Simulation summary

Q: What does PBE give for GaAl2N3 (space group Immm) (+2% biaxial strain in the (001) plane)?
A: The calculated direct gap Eg,dir is 2.586 eV.
Experimentally, GaAl2N3 (alloy, P63mc) has a band gap of 4.87 eV (film, optical transmittance and reflectance).

Task: estimate the LDA result for CdMg (space group Pm-3m).
Answer: density of states N(E) averaged over approximately EF ± 0.2 eV 0.344 states/eV per atom and average Fermi velocity 12.59 10⁵ m/s

Q: What does r2SCAN give for WRuO5 (space group Pmma) (remark: doubtful: it includes the strain energy of another functional's geometry)?
A: The formation energy per atom is -1.74 eV per atom.

Q: What does MACE-MPA-0 (machine-learned potential) give for Zn3CdMg2O6 (space group P3m1) ((0001) biaxial strain, ε = +2%)?
A: The volume per atom is 13.2 Å³/atom.

Q: What does SCAN give for AlSc2N3 (space group Immm)?
A: The calculated direct gap Eg,dir is 2.075 eV.

Task: estimate the HSE06@PBE result for CsGaO2 (space group Fd-3m).
Answer: calculated band gap Eg 4.73 eV

Task: estimate the PET-OMat-S (machine-learned potential) result for AlNiZrHf (space group F-43m) (remark: without LO-TO splitting).
Answer: ω_max(Γ) 257 1/cm

Q: What does PBE give for a freestanding sheet of MoSeTe (remark: doubtful)?
A: The density of states N(E) averaged over approximately EF ± 0.2 eV is 0.214 states/eV per atom.

Q: What does rev-vdW-DF2 give for Sn2Si3C4Ge (space group R3m) (at 6 GPa)?
A: The volume per atom is 14.0 Å³/atom.

Q: What does PBEsol give for Al3CuCo (space group P3m1) ((11-20) biaxial strain, ε = +2%)?
A: The density of states N(E) averaged over approximately EF ± 0.2 eV is 0.283 states/eV per atom, the strain energy Es is 9.177 meV/atom and the half-trace of the in-plane stress tensor (compression negative) is 5.179 GPa.

Task: estimate the LDA result for TiZrN2O (space group Cc) ((001) biaxial strain, ε = -2%).
Answer: electron effective mass 1.13 mₑ

Task: estimate the LDA result for AlGaB2N4 (space group Pm).
Answer: calculated band gap Eg 3.82 eV

Q: What does GW (G₀W₀@PBE) give for delafossite CuYO2 (space group R-3m)?
A: The calculated band gap Eg is 3.73 eV.
Measurements on CuYO2 (phase not stated) find an optical gap of 3.5 eV.

Q: What does r2SCAN give for a freestanding sheet of PbSTe (remark: doubtful)?
A: The work function Φ is 5.34 eV.

Task: estimate the PBEsol result for Pb3Ca (space group Pm-3m) (remark: doubtful).
Answer: direction-averaged ωp 4.637 eV

Q: What does GLLB-SC give for titania(B)?
A: The hole effective mass mh* harmonically averaged over directions is 3.714 mₑ.
When TiO2 (anatase, I41/amd) is measured, the hole mass is 0.8 m_e (298 K).